Q: What does r2SCAN+rVV10 give for ScPtP [F-43m]?
A: The net magnetization is 0.00 μ_B/atom.

Q: What does DFT-PBEsol give for ScHfAu$_4$ [C2/m, No. 12]?
A: The V/N is 17.9 A^3/atom.

Q: What does r2SCAN, of the electrons alone, at long wavelengths give for TaO(AsO$_4$) [P2$_1$2$_1$2$_1$, No. 19]?
A: The optical birefringence is 0.084 and the optical refractive index is 1.898.

Task: estimate the r2SCAN+rVV10 result for the (10-17) Ge$_5$Te$_4$Se surface [R3m, No. 160].
Answer: specific surface energy 0.42 J/m^2

Q: What does DFT-HSE06 give for ZnSi$_7$P$_2$ [I-4m2, No. 119]?
A: The calculated energy gap is 0.83 eV.

Task: estimate the r2SCAN+rVV10 result for KNa$_3$Mg$_2$Si$_2$S$_8$ [P422, No. 89].
Answer: V/N 20.9 A^3/atom

Q: What does Boltzmann equation in r2SCAN, with P's mass set to 14.8 give for AlC$_2$P [I-42d, No. 122] (temperature: 300, grain: 20, mass of: P, mass: 14.8)?
A: The mean phonon thermal conductivity κ$_{ph}$ for 20 nm grains at 300 K from the Boltzmann transport equation with r2SCAN force constants and an altered mass for one atomic species is 18.86 W/m-K.

Q: What does DFT-HSE06 give for LiMg$_2$Be$_8$AlN$_8$ [C2/m, No. 12]?
A: The formation energy with respect to competing phases is 25 meV per atom.

Q: What does DFT-r2SCAN give for Ni$_2$Ir [Cmcm, No. 63]?
A: The mean imaginary relative permittivity ε″ due to interband transitions in the 800–2500 nm range is 78.1, the spectrally averaged (700–1350 nm) volume-normalised absorption of a small nanosphere in water is 2.6 μm² per μm³ and the spectrally averaged (400–700 nm) volume-normalised absorption of a small nanosphere in water is 9.3 μm² per μm³.

Task: estimate the r2SCAN+rVV10 result for the (101) Cu$_2$Be$_3$Te$_4$ surface [P-4m2, No. 115] (remark: may be polar).
Answer: specific surface energy 0.41 J/m^2

Q: What does AMSET without the carriers' screening of phonons (r2SCAN's bands fitted to HSE06's, with spin-orbit coupling) give for NbSeBr$_3$ [P2/c, No. 13]?
A: The S (AMSET, n$_e$ = 10¹⁹ cm⁻³, T = 600 K) is -470 μV K⁻¹, the electron POP scattering rate at 600 K (undoped crystal) is 374.7 per ps and the fraction of electron scattering due to polar phonons in the pure crystal at 600 K is 82 %.

Q: What does B3LYP give for GaAlN$_2$ [P3m1, No. 156]?
A: The static dielectric constant κ is 8.9.

Task: estimate the DFT-r2SCAN result for SmNi2B2C [I4/mmm, #139].
Answer: bulk modulus B 189 GPa

Q: What does DFT-PBEsol give for MgRh$_2$Sn$_4$ [R-3m, No. 166]?
A: The heat of formation is -0.39 eV atom⁻¹.

Q: What does Boltzmann equation in PET-OMat, on a structure that the potential relaxed and DFT didn't give for HfVO$_4$ [Pca2$_1$, No. 29] (temperature: 300)?
A: The relative coherence contribution to the lattice thermal conductivity at 300 K (BTE, machine-learned potential) is 16.00 %, the four-phonon scattering fraction for heat-carrying phonons at 300 K (BTE, MLIP) is 3.0 %, the MLIP-BTE mean free path Λ$_{50}$ at 50% thermal conductivity accumulation at 300 K is 11.6 nm, the lattice thermal conductivity κ$_a$ at 300 K (Boltzmann transport, ML potential) is 2.82 W/m-K, the BTE-calculated LTC along the b axis at 300 K using a machine-learning force field (MLFF) is 2.79 W/m-K and the phonon thermal conductivity along the c axis at 300 K from the BTE with an ML potential is 3.98 W/m-K.

Task: estimate the DFT-r2SCAN result for CsGaSb4 (103) [Pnma, #62].
Answer: specific surface energy 0.44 J/m^2

Q: What does r2SCAN+rVV10 give for CuAlGeSiN$_4$ [Pc, No. 7] (remark: without LO-TO splitting)?
A: The maximum zone-center phonon frequency (no LO-TO splitting) is 884 cm-1.

Task: estimate the DFT-r2SCAN result for ScOs$_3$C [Pm-3m, No. 221].
Answer: G-modulus 182 GPa and Young's modulus 454 GPa

Q: What does DFT-r2SCAN give for KTiSb [P4/nmm, No. 129]?
A: The ρ is 3.87 g cm⁻³, the cohesive energy of the solid is 3.23 eV atom⁻¹ and the DOS at E$_F$ is 0.079 per eV per atom.

Q: What does G₀W₀@r2SCAN give for NaDy$_2$TaO$_6$ [R3, No. 146] (gap: G0W0) (remark: 4f levels left out)?
A: The minimum vertical gap from one-shot GW before the excitonic correction is 6.29 eV.

Q: What does Boltzmann equation in r2SCAN+rVV10 give for Tl$_2$ZnSnTe$_4$ [I-42m, No. 121] (temperature: 300)?
A: The average κ$_{lat}$ (r2SCAN+vdW, 300 K) is 0.45 W/m-K, the lattice contribution to the thermal conductivity along the least conducting axis at 300 K, calculated by solving the BTE with the r²SCAN functional is 0.30 W/m-K, the ratio of κ$_L$ in the most conductive direction to that in the least conductive at 300 K (Boltzmann transport, r²SCAN) is 2.53, the r2SCAN BTE mode-averaged phonon linewidth normalized by frequency at 300 K is 7.38 % and the Wigner coherence term as a fraction of the total lattice thermal conductivity at 300 K (r2SCAN, Boltzmann transport) is 16.80 %.

Task: estimate the DFT-r2SCAN result for Sc$_4$TiP$_5$ [P6$_3$/mmc, No. 194].
Answer: V/N 18.0 A^3/atom

Q: What does DFT-r2SCAN give for Sr2PbO4 [Pbam]?
A: The V/N is 15.7 A^3/atom.
As measured, Sr2PbO4 (Pbam) has a volume of 15.47 Å³/atom (diffraction).

Q: What does DFT-HSE06 give for Tl2Ge2O5 [Pbcn]?
A: The calculated energy gap is 3.33 eV.